DFT results

monoclinic ordered MgGeAs1.5P0.5 (space group C2); HSE06; calculated least direct gap 1.77 eV; density 3.89 g/cm³; energy above competing phases 13 meV/atom
HgBeS2 (space group I-42d); HSE06; calculated least direct gap 2.53 eV; density 5.94 g/cm³; energy above competing phases 39 meV/atom
orthorhombic Tb2TiO5 (space group Pnma); r2SCANh (remark: 4f levels left out); calculated least direct gap 4.98 eV; calculated band gap with spin-orbit coupling 4.87 eV
rhombohedral Ca3SnSe4 (space group R-3m); HSE06; calculated least direct gap 2.06 eV
perfluoropentacene (C22F14); HSE06; calculated least direct gap 0.84 eV; vs experiment: C22F14 (P21/c): optical gap = 1.78 eV (film, spectroscopic ellipsometry)
rhombohedral RbRuF6 (space group R-3m); HSE06; calculated least direct gap 3.93 eV; calculated band gap with spin-orbit coupling 3.83 eV
triclinic NbS3, no spin; r2SCAN+rVV10; calculated least direct gap 0.76 eV; vs experiment: NbS3 (type II, P21/m): band gap = 0.38 eV (Peierls (CDW) gap 2Δ, below the Peierls transition, resistivity)
hexagonal SrTa4O11 (space group P6322); HSE06; calculated least direct gap 5.21 eV; calculated band gap with spin-orbit coupling 4.88 eV
Tl3AsO4 (space group P63); HSE06; calculated least direct gap 3.48 eV
monoclinic ErBO3 (space group C2/c); HSE06 (remark: 4f levels left out); calculated least direct gap 7.51 eV
rhombohedral CdInAsS (space group R3m); HSE06; calculated least direct gap 0.87 eV
orthorhombic Sm3GaO6 (space group Cmc21); HSE06 (remark: 4f levels left out); calculated least direct gap 5.47 eV; calculated band gap with spin-orbit coupling 5.31 eV